Calculated properties

crystal; space group; case; method; remark; calculated band gap [eV]; measured
HfSnTe2Se2; C2; +1.5% uniaxial strain along [100], other dimensions held; HSE06; -; 1.02; -
Cd3F2Br4; I4/mmm; at 3 GPa; HSE06@PBE; -; 3.11; -
scheelite ThGeO4; -; ε_biax = -0.75% in the (001) plane; HSE03; -; 5.89; -
intermetallic Cu12AlZnBi2; P-6m2; -2.4% strain applied along the [11-20] axis; AM05; -; 0.00; -
intermetallic Sr2Pd2In; C2/c; -; r2SCAN; -; 0.00; -
MoSSe; P-6m2; ε_biax = +2% in the (0001) plane; vdW-DF-C09; -; 0.33; MoSSe (P3m1): optical gap 1.68 eV (film, 1 layer, photoluminescence)
cadmium zinc oxide (CdZn2O3); P63mc; +1.6% strain applied along the [0001] axis; LDA; doubtful: the gap is so narrow that the bands may be crossed or inverted; 0.05; -
CsKSnCl6; P42/mmc; -; HSE06@PBE; -; 3.86; -
ZnSnSeTe; P-6m2; -; rev-vdW-DF2; -; 0.17; -
ordered MnGa0.5Al0.5Ge; P4mm; -; PBEsol; -; 0.00; -
MgZnO2; R-3m; +2% biaxial strain in the (0001) plane; PBE; -; 2.24; MgZnO2 (alloy, P63mc): band gap 4.5 eV (film)
Ge4Si5C3; P3m1; under 4 GPa pressure; LDA; -; 0.00; -
strontium lead hafnium oxide (SrPbHf2O6); P4/mmm; -; HSE06@PBE; -; 4.66; -
Pb2BiTaO6; P4/mmm; at 12 GPa; PBE; -; 0.00; -
2H-WSe2; P63/mmc; -0.75% biaxial strain in the (0001) plane; GW (G0W0 from PBE); -; 1.37; unstrained WSe2 (2H, P63/mmc): band gap 1.2 eV
intermetallic RuFe; Pm-3m; -; vdW-DF2; -; 0.00; -
BaBF4I; F-43m; -; HSE06; -; 6.11; -
Rb2CaH2Cl2; P4/mmm; -; PBE+D4; -; 3.76; -
Zr2Ti2Te3Se5; -; sheet; PBE; -; 0.00; -
Pb5HgSe5Te; P3m1; -; LAK; -; 0.00; -
gallium aluminum arsenide (Ga2AlAs3); P3m1; +2% [11-20] uniaxial strain, lateral dimensions fixed; GW (G0W0 from PBE); -; 0.94; -
Nb7Co6; R-3m; -2% biaxial strain in the (0001) plane; PBEsol; -; 0.00; -
HgClI; P-4m2; +4.5% [100]/[001] shear strain; PBEsol; -; 0.74; -
t-ZrO2; -; under 4 GPa pressure; GW (G0W0 from PBE); -; 5.52; ZrO2 (tetragonal, P42/nmc) at ambient pressure: band gap 5.8 eV
cesium tin sulfide (Cs4SnS4); P-43m; ε_biax = +1.2% in the (001) plane; PBE; -; 2.36; -
sodium indium chloride (Na3In2Cl5); C2/m; with the lattice vectors of Na3Ag2Cl5; PBE; -; 2.35; -
silver phosphide (AgP3); Pm-3m; -; LDA; -; 0.00; -
lutetium aluminum titanium oxide (LuAlTiO5); Amm2; under 6 GPa pressure; TPSS; -; 2.65; -
In4Al2As5Sb; Cm; ε_biax = -2% in the (100) plane; LDA; doubtful: the gap is so narrow that the bands may be crossed or inverted; 0.02; -
potassium niobium oxide (KNbO3); Pm-3m; -; HSE06+D3(BJ); -; 2.84; -
wurtzite InSb; P63mc; ε_biax = -1% in the (10-10) plane; WC; -; 0.00; unstrained InSb (zincblende, F-43m): band gap 0.18 eV (298 K)
2H-WTe2; -; ε_biax = +2.4% in the (0001) plane; PBE; -; 0.64; WTe2 (1T'): band gap 0.06 eV (monolayer, film, epitaxial, approximate, spin-orbit gap, STS and ARPES)